Computed values

[PBE+D3(BJ)] wurtzite HgTe: lowest optical phonon at the zone centre (negative if imaginary) = 14.98 cm⁻¹
[rSCAN] In2S2Te (space group I4/mmm) (remark: doubtful: it includes the strain energy of another functional's geometry): formation energy = -0.15 eV/atom
[PBEsol] cubic Ba2 O6 Pb1 Zr1 (space group Fm-3m): lowest optical phonon at the zone centre (negative if imaginary) = -103.4 cm⁻¹, mean electronic relative permittivity = 5.192, long-wavelength refractive index (mean over directions) = 2.279, birefringence (extraordinary less ordinary index) = 0.000
[LAK] tetragonal Fe1 Na1 Nb2 O6 (space group P4/mmm): magnetic moment = 0.32 μB/atom
[PBE] cubic S (space group Pm-3m), +0.5% strain applied along the [111] axis (remark: doubtful: the k-mesh, or the interpolation on it, may be too coarse): volume = 17.1 Å³/atom [measured: unstrained S (Fddd): volume 25.78 Å³/atom (diffraction)]
[PBE] hexagonal Ba2 Se3 Te3 Ti2 (space group P-6m2), keeping the Ba2Zr2Se3Te3 lattice: density of states within about 0.2 eV of the Fermi level = 0.427 states/eV per atom
[PBE+U] orthorhombic Eu2 Li1 Na3 Si8 (space group Ima2): largest spin moment on one atom = 6.740 μB
[LDA] PtMoTe4 (space group P-6m2), -2% biaxial strain in the (0001) plane: density of states within about 0.2 eV of the Fermi level = 0.407 states/eV per atom